First-principles data

Crystal, Space group, System, Functional, Remark, Result, measured
cubic Ba2AlNbO6, No. 225, -1.2% axial strain in the [111] direction, r²SCAN, -, lowest optical phonon at the zone centre (negative if imaginary) 139.2 cm⁻¹; mean electronic relative permittivity 4.535; long-wavelength refractive index (mean over directions) 2.130; birefringence (extraordinary less ordinary index) -0.005, -
monoclinic AlIn3S4Se2, No. 8, -, HSE, doubtful: it includes the strain energy of another functional's geometry, energy of mixing from In2S2Se and Al2S2Se in the I41md structure -3.017 meV/atom, -
triclinic NbTe2Br2, No. 2, -, r2SCAN+D3(BJ), -, density 5.720 g/cm³; mean distance to the nearest neighbour 2.733 Å; lattice constant a 6.797 Å; lattice constant b 7.034 Å; lattice constant c 7.783 Å; mean distance from the Te site to its first shell of neighbours 2.647 Å, -
In2GaAsPSb, P1, -, CAM-B3LYP, -, volume 27.4 Å³/atom, -
trigonal PtAgCu, No. 156, -, HSE, -, energy of formation -0.09 eV/atom, -
rhombohedral Sc4PdNi2Cu, No. 166, (10-10) plane strained biaxially by -0.5%, MACE-MPA-0 (machine-learned potential), -, "energy relative to the unstrained cell 0.414 meV/atom; mean in-plane stress, positive in tension -0.790 GPa", -
ceria (CeO2), -, "[001], [110] shear strain component = +1.5%", r2SCANh, -, computed smallest direct gap 3.205 eV, "unstrained CeO2 (fluorite, Fm-3m): smallest direct gap 3.37 eV (powder, diffuse reflectance)"
AlLaZnIn2, I-4m2, -, GGA-PBEsol, without LO-TO splitting, top optical phonon 251 cm-1, -
In5P4Sb, Cm, "+3% uniaxial strain along [100], other dimensions held", r²SCAN, -, "energy relative to the unstrained cell 8.631 meV/atom; uniaxial stress, positive in tension 3.289 GPa", -
orthorhombic K2AuP, No. 63, -, PET-OMAD-S (machine-learned potential), without LO-TO splitting, top optical phonon 315 cm-1, -
rhombohedral CaYB2O6, No. 148, keeping the BaYB2O6 lattice, HSE, -, lowest optical phonon at the zone centre (negative if imaginary) -79.71 cm⁻¹, -
orthorhombic Mg4HgSe2Te3, No. 44, -, HSE, -, computed smallest direct gap 1.958 eV, -
monoclinic RbKBi2F8, No. 12, -, r2SCAN+D3(BJ), -, mean electronic relative permittivity 2.560; long-wavelength refractive index (mean over directions) 1.600, -
orthorhombic MgHg4SeTe4, No. 44, at 1 GPa, r²SCAN, without LO-TO splitting, top optical phonon 274 cm-1, -
CsAlC2O6, R-3, -, GGA-PBEsol, -, volume 13.0 Å³/atom, -
Sn2Cd2ZnTe5, R3m, -, PET-OMat-S+D3(BJ) (machine-learned potential), without LO-TO splitting, top optical phonon 163 cm-1, -
rhombohedral InBNP, No. 160, -, SCAN+rVV10, -, energy of formation -0.30 eV/atom, -
hexagonal TiNi2Si, No. 194, -, r²SCAN, -, energy of formation -0.71 eV/atom, -
orthorhombic Lu2CuO4, No. 64, keeping the La2CuO4 lattice, PBEsol+DMFT, -, largest lasting moment of a d shell in the paramagnet 0.841 μB; largest instantaneous moment of a d shell 0.938 μB, -
rhombohedral CsZnSb, No. 160, -, LDA, -, lowest optical phonon at the zone centre (negative if imaginary) 45.37 cm⁻¹, -
monoclinic Sb4O2S2TeSe, No. 8, -1% axial strain in the [010] direction, HSE06+D3(BJ), -, computed smallest direct gap 1.198 eV, -
orthorhombic Y2TiNiCu2Al3, No. 38, -, HSE, -, volume 17.5 Å³/atom, -
orthorhombic Y2Ni2Ga, No. 71, -, r²SCAN, -, lattice constant a 4.171 Å; lattice constant b 5.324 Å; lattice constant c 8.267 Å; density 6.601 g/cm³; mean distance to the nearest neighbour 2.636 Å; shortest distance from Ni to its first shell of neighbours 2.480 Å, -
tetragonal YbRu2P2, No. 139, -, r2SCAN+rVV10, doubtful: it includes the strain energy of another functional's geometry, energy of formation -1.11 eV/atom, -
orthorhombic Ni3S, No. 63, (001) plane strained biaxially by +4.5%, GGA-PBEsol, -, "density of states within about 0.2 eV of the Fermi level 1.216 states/eV per atom; energy relative to the unstrained cell 28.71 meV/atom; mean in-plane stress, positive in tension 8.851 GPa", -
orthorhombic Al5AsSb4, No. 44, -, GGA-PBEsol, doubtful, static permittivity 13.2, -
tetragonal Ti3Pt4, No. 139, +0.8% axial strain in the [100] direction, PET-MAD-S 1.6 (machine-learned potential), -, lowest optical phonon at the zone centre (negative if imaginary) 56.71 cm⁻¹, -
tetragonal SnSiAs2, No. 122, -, TPSS, -, volume 23.8 Å³/atom, -
K2HgSiSe4, I-42m, -, r2SCAN+SOC, -, volume 27.6 Å³/atom, -
SiO2, P21, at 4 GPa, GGA-PBEsol, -, volume 13.0 Å³/atom, SiO2 (P3121) at ambient pressure: volume 12.58 Å³/atom (diffraction)
PdAuNiSn, P3m1, -, GGA-PBEsol, -, "resistivity times mean free path, ρλ (mean over directions) 12.10 10⁻¹⁶ Ω m²; resistivity times mean free path, ρλ (in the basal plane) 11.22 10⁻¹⁶ Ω m²; resistivity times mean free path, ρλ (along c) 14.35 10⁻¹⁶ Ω m²; Poisson's ratio (Hill average) 0.447", -
tetragonal In3CuCl4, No. 121, -, HSE, -, mean electron mass 0.83 m_e, -